[optB88-vdW] VSnNbS6 [R3]: D(E) averaged from about 0.2 eV below to about 0.2 eV above EF = 0.543 states/eV per atom, spin polarization near the Fermi level = 59.13 %, largest single-site spin moment (m_max) = 0.835 μB
[DFT (PBEsol)] vanadium metal [Fm-3m, No. 225]: D(E) averaged from about 0.2 eV below to about 0.2 eV above EF = 1.699 states/eV per atom, mean magnitude of the group velocity on the Fermi surface = 3.512 10⁵ m/s, energy relative to the body-centred cubic (bcc) structure = 261.5 meV per atom
[r2SCAN meta-GGA] As1 Ga5 Se4 [Immm, No. 71]: D(E) averaged from about 0.2 eV below to about 0.2 eV above EF = 0.290 states/eV per atom
[r2SCAN meta-GGA] D019 Fe3Ga, FM configuration: D(E) averaged from about 0.2 eV below to about 0.2 eV above EF = 0.558 states/eV per atom, spin polarization near the Fermi level = -31.12 %, largest single-site spin moment (m_max) = 2.610 μB [experimental value: Fe3Ga (Fm-3m): ordered moment = 2.5 μB (for Fe)]
[DFT (PBEsol)] Au1 Bi1 Mg1 [P3m1, No. 156]: D(E) averaged from about 0.2 eV below to about 0.2 eV above EF = 0.383 states/eV per atom, mean magnitude of the group velocity on the Fermi surface = 8.437 10⁵ m/s
[DFT (PBEsol)] Pt1 Ru1 Ta2 [Cmmm, No. 65]: D(E) averaged from about 0.2 eV below to about 0.2 eV above EF = 0.563 states/eV per atom
[DFT-LDA] Co3 Cu1 In2 [P3m1, No. 156], at 4.5 GPa: D(E) averaged from about 0.2 eV below to about 0.2 eV above EF = 1.140 states/eV per atom, spin polarization near the Fermi level = -62.35 %, largest single-site spin moment (m_max) = 1.446 μB
[BLYP] Ga1 Hf4 In1 [C2/m, No. 12] (remark: doubtful: the average over energy may be far from the value at the Fermi level itself, and can even change the other way): D(E) averaged from about 0.2 eV below to about 0.2 eV above EF = 0.611 states/eV per atom
[rev-vdW-DF2] Mo1 S1 Te1 [P3m1, No. 156], in the unit cell of TiSTe (remark: doubtful): D(E) averaged from about 0.2 eV below to about 0.2 eV above EF = 0.408 states/eV per atom
[DFT (PBEsol)] UNi2P2 [I4/mmm], +0.75% uniaxial strain along [110] (remark: doubtful: the average over energy may be far from the value at the Fermi level itself, and can even change the other way): D(E) averaged from about 0.2 eV below to about 0.2 eV above EF = 1.313 states/eV per atom
[BEEF-vdW] Cu1 Li8 [I4/mmm, No. 139], biaxially strained by +1% in the (100) plane: D(E) averaged from about 0.2 eV below to about 0.2 eV above EF = 0.467 states/eV per atom
[DFT (PBEsol)] Ni1 Pd1 Pt5 Si2 [I-4m2, No. 119], biaxially strained by +1% in the (001) plane: D(E) averaged from about 0.2 eV below to about 0.2 eV above EF = 0.676 states/eV per atom, strain energy Es = 1.813 meV per atom, avg. in-plane stress (+ = tension) = 1.850 GPa
[r2SCAN meta-GGA] A15 V3Co, +3% uniaxial deformation along [110], cell otherwise fixed (remark: doubtful: the average over energy may be far from the value at the Fermi level itself, and can even change the other way): D(E) averaged from about 0.2 eV below to about 0.2 eV above EF = 0.678 states/eV per atom
[revTPSS] MgZrPd2 [Cmmm]: D(E) averaged from about 0.2 eV below to about 0.2 eV above EF = 0.655 states/eV per atom
[r²SCAN+rVV10] uranium trisilicide [Pm-3m, No. 221], +1.5% biaxial strain in (001), no Poisson relaxation: D(E) averaged from about 0.2 eV below to about 0.2 eV above EF = 0.697 states/eV per atom, mean magnitude of the group velocity on the Fermi surface = 4.460 10⁵ m/s, strain energy Es = 7.039 meV per atom, avg. in-plane stress (+ = tension) = 4.643 GPa
[DFT (PBEsol)] AgCu4CoSn2 [Pmm2], +2% biaxial strain in the (010) plane, other dimensions held (remark: doubtful): D(E) averaged from about 0.2 eV below to about 0.2 eV above EF = 0.570 states/eV per atom, spin polarization near the Fermi level = -31.28 %, largest single-site spin moment (m_max) = 0.726 μB, strain energy Es = 9.598 meV per atom